First-principles data

compound  space group  system  theory  remark  result  experimental value
Os2Sb2TeS  P-1  -  BLYP  -  direction-averaged hole mass mh (harmonic mean) 0.693 m_0  -
Mo₃Ir₂  P4/mmm, no. 123  -  PET-OMAD-S (machine-learned potential)  -  C44 75.49 GPa; Poisson's ratio (Hill) 0.347; polycrystalline longitudinal sound velocity 5.254 km/s; polycrystalline shear wave velocity 2.541 km/s; Debye temperature ΘD from the average sound velocity 346.4 K  -
MgZn₄Se₄Te  Imm2, no. 44  -  r2SCAN meta-GGA  -  unit cell dimension a 4.112 angstrom; b lattice parameter 4.113 angstrom; lattice constant c 29.01 angstrom; density 4.936 g/cm3; mean NN distance 2.496 angstrom; distance from zinc to the closest atom in its first coordination shell 2.471 angstrom  -
Mg2HfZrN4  P2/m  -  DFT (PBEsol)  -  theoretical Eg 1.0 eV  -
In₃AlN₃Sb  Pm, no. 6  -  HSE06 hybrid DFT  doubtful: it includes the strain energy of another functional's geometry  E_f -0.1 eV per atom  -
In₂AlGaP₂As₂  P2, no. 3  -  B3LYP  -  theoretical Eg 1.9 eV  -
HfMnIrGe  F-43m, no. 216  -  DFT (PBEsol)  -  E_f -0.5 eV per atom  -
ZnCd4Se5  I-4  -  r2SCAN-L  -  E_f -0.7 eV per atom  -
PtIn₂GeO₆  R3, no. 146  +3.6% uniaxial strain along [0001]  MACE-MPA-0 (machine-learned potential)  -  cell volume per atom 12 A^3/atom  -
In₃PtAu₂  P4/mmm, no. 123  on the lattice of Mg3PtAu2  HSE03  -  electronic DOS in a window of about ±0.2 eV centered on the Fermi energy 0.198 states/eV per atom  -
Ni7Pd2  P-62m  -  HSE06 hybrid DFT  doubtful: the cell isn't fully relaxed  electronic DOS in a window of about ±0.2 eV centered on the Fermi energy 0.315 states/eV per atom; spin polarization near EF -36.11 %; maximum local spin moment 1.032 μ_B  -
strontium metatantalate  C2/m, no. 12  +1.5% biaxial strain in the (100) plane, other dimensions held  r2SCAN meta-GGA  -  theoretical direct band gap 4.572 eV  unstrained SrTa2O6 (orthorhombic, Pnma): band gap = 4.4 eV
TiMoMn₄  F-43m, no. 216  -  v2-sregTM  doubtful: the average over energy may be far from the value at the Fermi level itself, and can even change the other way  electronic DOS in a window of about ±0.2 eV centered on the Fermi energy 1.519 states/eV per atom  -
Pb₂ZnS₂Se  Cmc2₁, no. 36  -1.5% biaxial strain in the (001) plane  GW (G0W0@r2SCAN)  -  theoretical Eg 1.5 eV  -
Mg₂Au₂Ga  Immm, no. 71  -  r2SCAN+D4  -  electronic DOS in a window of about ±0.2 eV centered on the Fermi energy 0.259 states/eV per atom  -
HTT La₂NiO₄  -  -  PBEsol+SOC  not the ground state  electronic DOS in a window of about ±0.2 eV centered on the Fermi energy 0.243 states/eV per atom; maximum local spin moment 0.671 μ_B; max. abs. orbital moment on a single atom 0.021 μ_B  La2NiO4 (P42/ncm): ordered moment = 1.7 μB (for Ni, roughly)